DFT results

rev-vdW-DF2 predicts that L12 AgCu3 [Pm-3m] has a DOS near E_F (about ±0.2 eV) of 0.308 states/eV per atom, a shear modulus (VRH average) of 44.48 GPa, an aggregate Young's modulus Y (VRH) of 120.0 GPa, a stiffness matrix element C11 of 164.6 GPa, a stiffness matrix element C12 of 117.0 GPa and a stiffness matrix element C44 of 67.54 GPa.
PET-OMat-S (machine-learned potential) predicts that AlGa3NAs3 [Pmm2] has a V/N of 19.8 Å³/atom.
SevenNet-0+D3(BJ) (machine-learned potential) gives C3I3N3 [R-3c] (remark: without LO-TO splitting) a highest optical phonon frequency at Γ of 1394 cm-1. In the lab, C3I3N3 (R3m) shows a highest zone-centre phonon of 2172 cm⁻¹ (78 K, Raman).
GGA-PBEsol gives ordered Cs0.4Na0.6Br [C2/m] a formation energy of -1.75 eV atom⁻¹.
HSE06+D3 predicts that Be2F3I [Cm] has an a-axis lattice constant of 11.63 Å, a lattice constant b of 4.628 Å, a unit-cell parameter c of 4.776 Å, a density ρ of 2.772 g/cm^3, a mean nearest-neighbor separation of 1.700 Å and a ∠(a, c) of the conventional cell of 109.8 °.
GGA-PBEsol gives Zn4Sr2GeSi3 [P-4m2] (+1% isotropic strain within the (001) plane) a V/N of 19.2 Å³/atom.
r2SCAN+D3(BJ)-ATM predicts that CsMgF3 [Pm-3m] (started as I4/mcm) has a formation energy of -3.49 eV atom⁻¹.
TM predicts that CdHgSe2 [P4/mmm] (at 0.5 GPa) has a DOS near E_F (about ±0.4 eV) of 0.393 states/eV per atom.
GGA-PBEsol predicts that Ca2PtRhSi2 [P21/m] (+1.5% biaxial strain in the (001) plane, other dimensions held) has a DOS near E_F (about ±0.4 eV) of 0.557 states/eV per atom, an E_strained − E_unstrained of 4.173 meV atom⁻¹ and a direction-averaged in-plane stress σ_ip (positive for tension) of 2.293 GPa.
r2SCAN+D3(BJ) predicts that C10H4Cl2N4S4 [P21/c] has a computed band gap of 1.45 eV.
rVV10 predicts that C3Br3N3 [C2/c] (remark: without LO-TO splitting) has a highest optical phonon frequency at Γ of 1412 cm-1. Experiment gives C3Br3N3 (Pmmn) a highest zone-centre phonon of 2190 cm⁻¹ (polycrystal, 78 K, Raman).
r2SCAN+rVV10 predicts that AlNi4U [F-43m] has a V/N of 13.1 Å³/atom.
rVV10 gives C18H10F6 [P-1] (6 GPa) a computed lowest direct band-gap energy E_dir of 0.752 eV.
MACE-MPA-0 (machine-learned potential) gives PbLa2BaO6 [R-3] a V/N of 18.5 Å³/atom.
GGA-PBEsol gives HoSH [P-6m2] (in the HoSeH lattice) a DOS near E_F (about ±0.2 eV) of 2.351 states/eV per atom, an avg. Fermi velocity v_F of 0.346 10⁵ m/s, a spin polarization ratio near the Fermi energy of -96.54 % and a largest local spin magnetic moment μ_spin of 3.775 μ_B.
HSE predicts that ZnSn4Te5 [I4] has a computed band gap of 0.00 eV.
HSE06+D3(BJ) gives TiSn3SSe7 [P3m1] a computed band gap of 0.65 eV.
SCAN+rVV10 predicts that BaMo2O4 [I41/amd] has a largest local spin magnetic moment μ_spin of 2.280 μ_B.
rSCAN gives Al5Rh4Ta [P4/mmm] a DOS near E_F (about ±0.2 eV) of 0.282 states/eV per atom.
r²SCAN gives U2W [I4/mmm] a DOS near E_F (about ±0.2 eV) of 2.110 states/eV per atom and an avg. Fermi velocity v_F of 2.351 10⁵ m/s.
GGA-PBEsol gives Cu2AuLa [Cmcm] a formation energy of -0.37 eV atom⁻¹.
GGA-PBEsol predicts that ilmenite-type ZnSnO3 [R-3] (-3% uniaxial strain along [0001]) has a m_e* of 0.19 mₑ.
HISS gives Nb2Sn2S7Se [P3m1] (at 1 GPa) a computed band gap of 0.00 eV.
GGA-PBEsol predicts that Cu3Ba2O5 [Cmmm] has a DOS near E_F (about ±0.2 eV) of 0.334 states/eV per atom.
r²SCAN gives Li7Pt [Fm-3m] (+1% isotropic strain within the (001) plane) (remark: doubtful: the k-mesh, or the interpolation on it, may be too coarse) a DOS near E_F (about ±0.2 eV) of 0.329 states/eV per atom.
HSE gives Cd6SSeTe4 [P3m1] a computed band gap of 1.08 eV.
MACE-MPA-0 (machine-learned potential) predicts that AlPbRh4Sc2 [P4/mmm] has a stiffness matrix element C44 of 87.92 GPa, a Hill-averaged Poisson ratio of 0.333, an aggregate compressional wave velocity V_P of 5.037 km/s, an isotropic aggregate V_S of 2.520 km/s and a Debye characteristic temperature from elastic data of 332.3 K.
r2SCAN+D3(BJ) predicts that Sb2AsS2 [C2/m] has a computed lowest direct band-gap energy E_dir of 0.551 eV.
r²SCAN predicts that CuCoW [I4mm] has a formation energy of 0.35 eV atom⁻¹.
GGA-PBEsol predicts that Fe2K6O5 [Cm] has a magnetization M of 0.00 Bohr magnetons per atom.
HSE predicts that Cd3SbI3 [Pm-3m] has a DOS near E_F (about ±0.2 eV) of 0.165 states/eV per atom.
WC predicts that InKBr3 [R3] has a m_e* of 0.41 mₑ.